MnPTe3 (C2/m, No. 12) (-1% biaxial strain parallel to (001)) was studied in vdW-DF, where its total magnetic moment per atom equals 0.00 Bohr magnetons per atom. Within PBEsol, CdMg2O3 (C2/m, No. 12) (-1.5% biaxial strain parallel to (100)) is found to have an electron effective mass m* of 0.27 m_e. Within PBE+U, VCuLa4O8 (Cmmm, No. 65) is found to have a formation enthalpy of -3.13 eV/atom. CuW2 (Fm-3m, No. 225) was studied in PET-OMat-S (machine-learned potential), where its average volume per atom equals 16.4 Å³/atom. Within optB88-vdW, ordered AlSe0.25S0.75 (P3m1, No. 156) (remark: doubtful: it includes the strain energy of another functional's geometry) is found to have a formation enthalpy of -1.08 eV/atom. SnTi2PbO6 (P4mm, No. 99) (+1.5% biaxial strain parallel to (110)) was studied in PBEsol, where its m_h* (harmonic average over directions) equals 0.478 m_e, its E(ε) − E(0) equals 1.936 meV per atom and its ⟨σ_∥⟩ (tension positive) equals 1.827 GPa. Within r2SCAN+D3(BJ), ordered GaSe0.625S0.375 (Cm, No. 8) (ε_biax = -3.6% in the (100) plane, all other strains zero) (remark: doubtful) is found to have an E(ε) − E(0) of 29.73 meV per atom. Ca4Mn6O13 (Fmm2) was studied in PBE+U, where its total magnetic moment per atom equals 0.00 Bohr magnetons per atom. Within MACE-MPA-0 (machine-learned potential), CdIn2O4 (Imma) is found to have an average volume per atom of 14.4 Å³/atom. Experiment gives CdIn2O4 (Fd-3m) a volume of 13.75 Å³/atom (diffraction). Within PET-MAD-S 1.6 (machine-learned potential), PtTiSi (Pnma, No. 62) (lattice fixed to that of ZrPtSi) is found to have a B_0 of 132 GPa. Zn3Cs2N2S (P6/mmm, No. 191) was studied in SevenNet-l3i5 (machine-learned potential), where its elastic modulus C11 equals 76.65 GPa, its elastic modulus C12 equals 89.50 GPa, its elastic modulus C13 equals -6.11 GPa, its elastic modulus C33 equals 18.32 GPa and its elastic modulus C44 equals -9.23 GPa. Within rev-vdW-DF2, ordered Ge0.5Sn0.5Ta2C2 (P3m1, No. 156) (+2.25% [11-20]/[1-100] shear strain) is found to have a calculated band gap of 0.00 eV. ordered W0.5Mo0.5O3 (P4mm, No. 99) was studied in SevenNet-l3i5 (machine-learned potential), where its minimum optical phonon frequency ω_min at the Γ point (imaginary modes negative) equals -106.4 cm^-1. Within PBE, V2NbN3 (P-3m1) (on the lattice of Ti2NbN3) is found to have a density of states within about 0.2 eV of the Fermi energy of 0.795 states/eV per atom. Within PBE, InS (Pnnm) is found to have a calculated band gap of 1.52 eV. Measurements on it find a band gap of 1.9 eV (single crystal, 300 K, optical measurements). HgLiNa (P-6m2, No. 187) was studied in RPBE, where its average volume per atom equals 23.5 Å³/atom. Within r²SCAN, Zr2SrPbO6 (Cmmm, No. 65) is found to have a formation enthalpy of -3.19 eV/atom. ordered CuIn0.5Al0.5O2 (C2/m, No. 12) (-0.5% biaxial strain parallel to (001)) was studied in r²SCAN (remark: doubtful), where its m_h* (harmonic average over directions) equals 3.054 m_e. ordered In0.5Ga1.5NAs (Pm, No. 6) (+2.25% biaxial strain parallel to (001)) was studied in PBE, where its calculated band gap equals 0.00 eV. ordered Si2.5Ge0.5N4 (Pm, No. 6) (-0.75% [100] uniaxial strain) was studied in PBEsol, where its first-shell N bond distance (max.) equals 1.831 Å and its strain averaged over the two transverse directions equals 0.209 %. Cu2O (Pn-3m) (-3% uniaxial strain along [111]) was studied in rigid-ion Morse (force field), where its average volume per atom equals 12.9 Å³/atom. When unstrained Cu2O (Pn-3m) is measured, the volume is 12.97 Å³/atom (diffraction). Within rSCAN, In4GaBSb6 (Cm) (remark: doubtful: it includes the strain energy of another functional's geometry) is found to have a formation enthalpy of -0.02 eV/atom. Within PBEsol, TiGe2O6 (C222, No. 21) (lattice fixed to that of SnGe2O6) is found to have a nearest-neighbor distance averaged over all atoms of 1.760 Å and a mean Ti-site bond distance (CN = 4) of 1.812 Å. Within PBE+D3(BJ), ReTiS3Se (P3m1, No. 156) is found to have an average volume per atom of 18.1 Å³/atom.